Simulation summary

Calculations on tetragonal RhIr (P4/mmm) with SCAN yield a calculated band gap of 0.00 eV. With GW (G₀W₀@PBE), we obtain for cubic TaKO3 (Pm-3m) (at p = 6 GPa) a calculated band gap of 3.37 eV. In experiments on TaKO3 (Pm-3m) at ambient pressure, the band gap is 3.6 eV (powder, diffuse reflectance absorption spectroscopy). Calculations on rock-salt CaS (Fm-3m) (at p = 4 GPa) with DFT-LDA yield a calculated band gap of 1.96 eV. Experiment gives CaS (Fm-3m) at ambient pressure a band gap of 4.41 eV. With r²SCAN, we obtain for cubic ZnO (F-43m) (at p = 3 GPa) a calculated band gap of 1.15 eV. Experiment gives ZnO (zinc blende, F-43m) at ambient pressure a band gap of 3.27 eV. With r²SCAN, we obtain for tetragonal Ge2SiC (P-4m2) a calculated band gap of 0.00 eV. Calculations on tetragonal Ga2PAs (P-4m2) with HSE06@PBE yield a calculated band gap of 1.96 eV. Experiment gives GaP0.5As0.5 (alloy, F-43m) a band gap of 2.05 eV. Calculations on rhombohedral CdCSe3 (R-3c) with GGA-PBE yield a calculated band gap of 0.16 eV. With GW (G₀W₀@PBE), we obtain for rhombohedral NaN3 (at p = 6 GPa) a calculated band gap of 7.37 eV.